Computed values

Compound & Space group & System & experimental value & Theory & Remark & Result \\
\hline
CaRuO3 & Cmcm & - & - & PBEsol+DMFT & - & maximum long-time d-shell magnetic moment in the paramagnetic phase 1.548 Bohr magnetons; max. instantaneous d moment 1.982 Bohr magnetons \\
orthorhombic SrCuO$_{2}$ & - & platinum-for-copper substitution (Pt$_\text{Cu}$), 1 out of 8 & - & r²SCAN & - & density of electronic states g(E) within roughly 0.4 eV on either side of the Fermi level 0.181 states/eV per atom \\
VWO5 & C2/c & - & - & r²SCAN & - & ΔE$_{f}$ -2.37 eV atom⁻¹ \\
SnSi$_{3}$C$_{2}$Ge$_{2}$ & Pm, no. 6 & bismuth-for-tin substitution (Bi$_\text{Sn}$) (site 1 of 2), 1 out of 4 & - & BEEF-vdW & doubtful: it includes the strain energy of another functional's geometry & energy of substitution 1.53 eV \\
hexagonal-diamond germanium & P6$_{3}$/mmc, no. 194 & hydrogen on a lattice site (H$_\text{Ge}$), 1 out of 48 & - & GGA-PBEsol & - & energy of substitution 1.83 eV \\
Mn$_{3}$Ge & P6$_{3}$/mmc, no. 194 & - & - & PET-OMat-S (machine-learned potential) & - & cell volume per atom 11.6 A^3/atom \\
BaTeI & C2/m, no. 12 & neutral barium vacancy (V$_\text{Ba}$), 30 atoms per supercell, pure elements as reference & - & r²SCAN & - & energy of formation 5.68 eV \\
NiBi4 & P4/nbm & - & - & GGA-PBEsol & - & lowest Γ-point phonon frequency excluding acoustic modes (imaginary reported as negative) 28.62 cm⁻¹ \\
Ba$_{2}$IrPdIn$_{4}$(010) & Amm2, no. 38 & 11.3 Å thick film & - & GGA-PBEsol & - & WF 3.38 eV \\
MgHgZn$_{3}$Te$_{5}$ & Cm, no. 8 & neutral magnesium antisite on the zinc site (Mg$_\text{Zn}$) (site 3 of 3), supercell size: 30 atoms & - & TASK & - & calculated maximum bandgap in the neighbourhood of the Fermi energy 1.512 eV; calculated E$_{LUMO}$ − E$_{HOMO}$ 1.512 eV \\
Cd$_{2}$Zn$_{3}$Se$_{5}$ & R3m, no. 160 & - & - & r²SCAN & - & cell volume per atom 25.1 A^3/atom \\
Al$_{3}$P$_{2}$As & Pm, no. 6 & - & - & r²SCAN & - & lattice parameter along the a axis 6.792 Å; unit-cell parameter b 3.921 Å; lattice parameter c 9.598 Å \\
La$_{3}$MnGaS$_{7}$ & P6$_{3}$, no. 173 & - & volume = 22.68 Å³/atom (diffraction) & GGA-PBEsol & not the ground state & cell volume per atom 22.0 A^3/atom \\
Y$_{5}$Cu$_{4}$Ga(110) & P4/mmm, no. 123 & 9.7 Å thick film & - & HSE & - & WF 3.31 eV \\
Sc2RuNi & P4/mmm & Au substituting for Ni, 1 in 8 & - & r2SCAN+SOC & - & density of electronic states g(E) within roughly 0.4 eV on either side of the Fermi level 0.417 states/eV per atom \\
Y$_{2}$Pt$_{3}$AlSi$_{4}$ & P$\bar{4}$m2, no. 115 & lutetium-for-yttrium substitution (Lu$_\text{Y}$), 1 out of 8 & - & HLE17 & - & density of electronic states g(E) within roughly 0.4 eV on either side of the Fermi level 0.286 states/eV per atom \\
Y$_{3}$MnAlPS$_{6}$ & P1, no. 1 & dopant pair: middle & - & HSE12 & not the ground state & calculated maximum bandgap in the neighbourhood of the Fermi energy 0.756 eV; calculated E$_{LUMO}$ − E$_{HOMO}$ 0.756 eV; total spin moment per cell 8 Bohr magnetons; largest local spin magnetic moment μ$_{spin}$ 4.154 Bohr magnetons \\
Sc4PdNi3 & R-3m & (10-10) surface, 3.9 Å film & - & GGA-PBEsol & - & specific surface energy 1.61 J m-2 \\
CaPdBi & F$\bar{4}$3m, no. 216 & - & - & PET-OMat-S (machine-learned potential) & - & B$_{0}$ 55 GPa \\
Sc$_{6}$Se$_{5}$ & C2/m, no. 12 & - & - & r²SCAN & - & lattice parameter along the a axis 6.597 Å; unit-cell parameter b 11.43 Å; lattice parameter c 6.612 Å; ρ 4.700 g cm⁻³; average nearest-neighbor distance 2.693 Å; β (conventional cell) 109.7 ° \\
KIBr$_{2}$ & R$\bar{3}$m, no. 166 & - & - & HSE & - & conduction-band effective mass 0.67 mₑ \\
Ni3Sb2As2 & P21/c & (010) surface, 9.5 Å film & - & GGA-PBEsol & - & WF 4.67 eV \\
UWC2 & Pnma & (001) surface, 5.5 Å film & - & SG4 & - & density of electronic states g(E) within roughly 0.2 eV on either side of the Fermi level 1.228 states/eV per atom \\
Ag$_{2}$In(010) & Pnma, no. 62 & 6.3 Å thick film & - & r²SCAN & doubtful & density of electronic states g(E) within roughly 0.2 eV on either side of the Fermi level 0.344 states/eV per atom \\
In$_{6}$Al$_{2}$Sb$_{3}$P$_{3}$As$_{2}$ & Cm, no. 8 & - & - & PET-OMAD-S+D3(BJ) (machine-learned potential) & - & G$_{VRH}$ 23.27 GPa; aggregate Young's modulus Y (VRH) 61.56 GPa; frequency of the highest optical mode at Γ in the computed cell 368.9 cm⁻¹; ΔH$_{mix}$ relative to In$_{3}$AlP$_{3}$As (Amm2) and In$_{3}$AlSb$_{3}$As (Amm2) 33.32 meV/atom; polycrystalline Poisson's ratio ν (Hill average) 0.323; estimated Vickers hardness (empirical correlation) 3.514 GPa \\
MgNbCo$_{2}$(110) & Fm$\bar{3}$m, no. 225 & 4.2 Å thick film & - & rVV10+SOC & doubtful: it includes the strain energy of another functional's geometry & specific surface energy 1.89 J m-2 \\
Y2SSeH2 & P-3m1 & (11-20) surface, 7.5 Å film & - & HISS & - & valence band maximum below the vacuum level 6.01 eV \\
LaTiGe(100) & P4/nmm, no. 129 & 4.1 Å thick film & - & PBEsol+SOC & - & magnetization M 0.37 μB per atom \\
P$_{2}$WO$_{8}$ & P$\bar{3}$m1, no. 164 & isolated sheet, number of layers: 2 & - & HSE & - & calculated smallest direct gap 2.897 eV \\
WMoAl$_{2}$N$_{4}$ & P3m1, no. 156 & carbon-for-nitrogen substitution (C$_\text{N}$) (next to 4 Al), 1 out of 16 & - & HSE & - & calculated E$_{LUMO}$ − E$_{HOMO}$ 0.000 eV \\
KLaSiSe$_{4}$ & P2$_{1}$, no. 4 & neutral selenium vacancy (V$_\text{Se}$) (site 1 of 4), 28 atoms per supercell, pure elements as reference & - & vdW-DF-cx & doubtful: it includes the strain energy of another functional's geometry & energy of formation 2.20 eV \\
monoclinic distrontium silicate & - & potassium-for-strontium substitution (K$_\text{Sr}$) (8-fold site), 1 out of 8 & - & GGA-PBEsol & - & energy of substitution 4.80 eV \\